DFT (r2SCAN) predicts that CsUTaS6 (space group Cmme) has a theoretical least direct gap of 1.22 eV.

DFT (r2SCAN) gives Rb3TlF6 (space group P2_1/c) a formation energy of -2.6 eV/atom.

hybrid DFT (HSE06) predicts that PaBO4 (space group I4_1/a) has a theoretical band gap of 3.9 eV.

hybrid DFT (HSE06) predicts that MgMoO4 (space group F-43m) has a theoretical band gap of 6.1 eV. Measurements on MgMoO4 (C2/m) find a band gap of 4.97 eV (single crystal, optical absorption edge).

DFT (r2SCAN) predicts that Cr2O3 (space group R-3c) has a band gap of the r2SCAN run from which G0W0 starts of 2.59 eV.

r2SCAN+U predicts that MgFe2O4 (magnesium ferrite) (space group P2_1/c) has a largest atomic moment of 3.92 μB, a magnetisation of 0.00 T and a lead of parallel spins over the best other order of -108 meV per magnetic atom. When MgFe2O4 (Fd-3m) is measured, the saturation magnetisation is 0.145 T (298 K). When MgFe2O4 (spinel, Fd-3m) is measured, the ordered moment is 2.48 μB (for Fe, Fe3+ on octahedral B site, 14 mol% Mg on A sites, neutron diffraction).

r2SCAN+U predicts that FeNbV2O8 (space group Immm) has a formation energy of -2.4 eV/atom.

DFT (r2SCAN) predicts that SrPdF4 (space group I4/mcm) has a bulk modulus of 73 GPa.